First-principles data

## niobium tetratelluride (P4/mcc), +0.75% uniaxial deformation along [001]
r²SCAN results
volume: 30 Å³ per atom
measured: unstrained NbTe4 (P4/mcc): volume = 28.88 Å³/atom (diffraction)

## CoAuCu2In8 (I4/mmm)
r²SCAN results
density: 8.525 g/cm³
mean distance to the nearest neighbour: 2.690 Å
mean distance from the Co site to its 8 nearest neighbours: 2.663 Å

## matlockite-type bismuth(III) oxybromide
r²SCAN+rVV10 results
calculated band gap: 2.5 eV
measured: band gap = 2.87 eV

## VMnIrRh (Pmmm), +4.5% (001) biaxial strain
LDA results
volume: 13 Å³ per atom

## V2AlO6 (C2/m), using the V2InO6 cell parameters
r²SCAN results
remark: doubtful: the average over energy may be far from the value at the Fermi level itself, and can even change the other way
density of states within about 0.2 eV of the Fermi level: 0.247 states/eV per atom

## In2Cu2Hf2Se5S (Pm), +3% uniaxial deformation along [100]
PBEsol results
volume: 23 Å³ per atom

## BaRu2SiP (I4mm)
r²SCAN results
volume: 20 Å³ per atom

## Hg2Cd3S3Se2 (Imm2)
r²SCAN results
hole mass (harmonic mean over directions): 0.190 m_e